With MEAM (force field), we obtain for PdCo8 [I4/mmm] ((001)-plane biaxial strain: +3%) (remark: without LO-TO splitting) a top zone-centre optical mode of 296 cm⁻¹. With WC, we obtain for Na3AuO [Pm-3m] ((001)-plane biaxial strain: +3%) a volume of 20 Å³/atom. With MACE-MPA-0 (machine-learned potential), we obtain for Ag2GeTeO6 [R3] (fixed Ag2SiTeO6 cell) (remark: without LO-TO splitting) a top zone-centre optical mode of 652 cm⁻¹. With HSE03, we obtain for MnNi7 [Fm-3m] a volume of 11 Å³/atom. Calculations on K2PbBr4 [C2/m] with hybrid DFT (HSE06) yield a theoretical E_gap of 3.7 eV. With DFT (r2SCAN), we obtain for Li6Br2ICl3 [P1] an E_f of -1.9 eV/atom. Calculations on In2PAs [R3m] ((0001)-plane biaxial strain: +3%) with hybrid DFT (HSE06) yield a theoretical E_g (direct) of 0.447 eV. Calculations on Cu6InSn [Fm-3m] (fixed Ag6InSn cell) with rev-vdW-DF2 yield an electronic density of states near the Fermi level (within about 0.2 eV) of 0.383 states/eV per atom. Calculations on In2Ga2AsSb3 [Pmm2] ((100)-plane biaxial strain: +1%) with SG4 yield a strain energy of 1.581 meV atom⁻¹ and an average of the two in-plane principal stresses (tension taken as positive) of 0.923 GPa. Calculations on Zr2Ti2PbP [I4mm] with DFT (PBEsol) yield a C33 of 219.0 GPa, a C44 of 75.97 GPa, a Poisson's ratio (Voigt–Reuss–Hill average) of 0.304, a longitudinal wave velocity of the polycrystalline aggregate of 5.221 km s⁻¹, a transverse elastic wave velocity in the polycrystal of 2.768 km s⁻¹ and a θ_D from elastic constants of 348.6 K. Calculations on Ti2SnS5Te [P1] with rVV10 yield an electronic density of states near the Fermi level (within about 0.2 eV) of 0.297 states/eV per atom, a modulus of rigidity (Hill average) of 15.95 GPa, a Hill-averaged Young's modulus of 41.39 GPa and a Poisson's ratio (Voigt–Reuss–Hill average) of 0.298. Calculations on CaRh2Ge2 [I4/mmm] with DFT (PBEsol) yield an electronic density of states near the Fermi level (within about 0.2 eV) of 0.315 states/eV per atom, an isotropically averaged Drude plasma energy of 4.296 eV, an intraband plasma energy for polarisation parallel to the basal plane of 3.765 eV, a c-axis Drude plasma frequency of 5.198 eV, a direction-averaged ρλ of 17.98 10⁻¹⁶ Ω m² and an in-plane ρ_0 × λ (⊥ c) of 21.36 10⁻¹⁶ Ω m². Calculations on HfTiGa2 [P4/mmm] with DFT (r2SCAN) yield a calculated density of 9.042 g/cm3, a nearest-neighbor distance averaged over all atoms of 2.867 angstrom, a lattice parameter along the a axis of 4.088 angstrom, a unit-cell edge length c of 4.021 angstrom and an average of the 12 shortest interatomic distances from the Ga site of 2.875 angstrom. With PBEsol+DMFT, we obtain for L10 MnAl (uniaxial strain ∥ [100]: +1%) a maximum PM-phase persistent d-shell moment of 2.517 μB and a largest instantaneous d-electron local moment of 2.936 μB. Calculations on Heusler VFe2Si (at 7.5 GPa) with PET-OMat-S (machine-learned potential) yield a volume of 11 Å³/atom. Experimentally, VFe2Si (Fm-3m) at ambient pressure has a volume of 11.15 Å³/atom (diffraction). With hybrid DFT (HSE06), we obtain for Be2CdZn2S5 [R3m] (at 12 GPa) a theoretical E_g (direct) of 3.401 eV. With DFT (PBEsol), we obtain for CsMgAuSe2 [Cmme] an E_f of -1.0 eV/atom. With DFT (PBEsol), we obtain for Cu2NiO2 [R-3m] (remark: doubtful: the cell is unstable against strain in DFT) a C11 of 229.4 GPa, a C12 of 147.9 GPa, a C13 of 152.4 GPa, a C33 of 257.7 GPa and a C44 of -61.75 GPa. Calculations on TaFeRh2 [P4/mmm] (fixed TaRuRh2 cell) with DFT (PBEsol) yield a nearest-neighbor distance averaged over all atoms of 2.711 angstrom and an average of the 12 shortest interatomic distances from the Fe site of 2.721 angstrom. Calculations on Y2ScInN4 [P4/mmm] with DFT (r2SCAN) yield a volume of 13 Å³/atom. With DFT (PBEsol), we obtain for MgAg2SiS4 [I-42m] a C33 of 84.14 GPa, a C44 of 23.83 GPa, a Poisson's ratio (Voigt–Reuss–Hill average) of 0.378, a longitudinal wave velocity of the polycrystalline aggregate of 4.858 km s⁻¹, a transverse elastic wave velocity in the polycrystal of 2.151 km s⁻¹ and a θ_D from elastic constants of 261.6 K. Calculations on Ca4ZnCdAs4 [Cm] with DFT (r2SCAN) (remark: doubtful) yield an electron effective mass m* of 0.17 m_0. Calculations on Hf2WN3 [I4/mmm] with HISS yield an electronic density of states near the Fermi level (within about 0.2 eV) of 0.246 states/eV per atom. With M06-2X, we obtain for Mg2PbGeAs4 [I-4] a theoretical E_g (direct) of 2.935 eV.